DFT results

[at 1064 nm, r2SCAN carried to HSE06's gap by Miller's rule] triclinic BKS6Si2 [P1], wavelength: 1064: largest effective NLO coefficient among phase-matching directions at 1064 nm = 0.00 pm/V, phase-matched figure of merit d_eff²/n³ at 1064 nm = 0.00 pm²/V², Kurtz–Perry effective NLO coefficient d_KP at a fundamental wavelength of 1064 nm = 8.45 pm/V, maximum second-order NLO coefficient d with the second harmonic co-polarized with the 1064 nm pump = 14.44 pm/V
[r2SCAN+rVV10] tetragonal lanthanum protactinium oxide LaPaO4 [I41/amd]: volume per atom = 13.9 Å3/atom
[r2SCAN] CaMgSi [Pnma]: formation energy per atom = -0.36 eV atom⁻¹
[r2SCAN+U+rVV10] triclinic vanadium rhenium chloride VReCl6 [P-1]: formation energy per atom = -1.10 eV atom⁻¹
[r2SCAN] Ca2CrNbO6 [P21/c]: mass density = 4.66 g/cm³, energy relative to competing phases = -36 meV per atom, atomisation energy per atom = 6.19 eV atom⁻¹
[r2SCAN] orthorhombic BCU [Cmcm]: formation energy per atom = -0.52 eV atom⁻¹
[HSEsol] hexagonal sodium niobium selenide NaNbSe2 [P63/mmc]: volume per atom = 19.7 Å3/atom; vs experiment: volume = 20.10 Å³/atom (diffraction)
[r2SCAN+U] B-phase O2V: largest atomic magnetic moment = 1.06 Bohr magnetons, saturation magnetic polarisation J_s = 0.34 T, abs(P(E_F)) = 100 %, FM stabilisation energy against the most favourable competing order = 6 meV per magnetic atom
[r2SCAN+rVV10] monoclinic lanthanum thorium iodide LaThI6 [Pm]: largest atomic magnetic moment = 0.10 Bohr magnetons, saturation magnetic polarisation J_s = 0.00 T, abs(P(E_F)) = 61 %, FM stabilisation energy against the most favourable competing order = 13 meV per magnetic atom
[PBE] cubic cesium cerium iodide Cs2CeI6 [Fm-3m]: volume per atom = 50.8 Å3/atom
[HSE06] tetragonal GeN4SnZn2 [I-42m]: calculated band gap E_g = 1.76 eV
[PBEsol+U+V (U and V by linear response)] orthorhombic cobalt fluoride CoF3 [Cmmm], element: Co: maximum local magnetic moment (PBEsol+U+V) = 3.06 Bohr magnetons
[r2SCAN] tetragonal rubidium manganese fluoride Rb2MnF5 [P4/mmm]: largest atomic magnetic moment = 3.23 Bohr magnetons, saturation magnetic polarisation J_s = 0.00 T, FM stabilisation energy against the most favourable competing order = -58 meV per magnetic atom; vs experiment: ordered moment = 3.3 μB (for Mn, neutron powder diffraction)
[r2SCAN] orthorhombic lithium manganese arsenide Li7Mn5As6 [C222]: volume per atom = 18.2 Å3/atom
[HSE06] cubic barium rhenium oxide BaReO3 [Pm-3m]: volume per atom = 13.1 Å3/atom
[PBE] monoclinic Bi2O9S2 [C2], ISPIN = 1: formation energy per atom = -1.33 eV atom⁻¹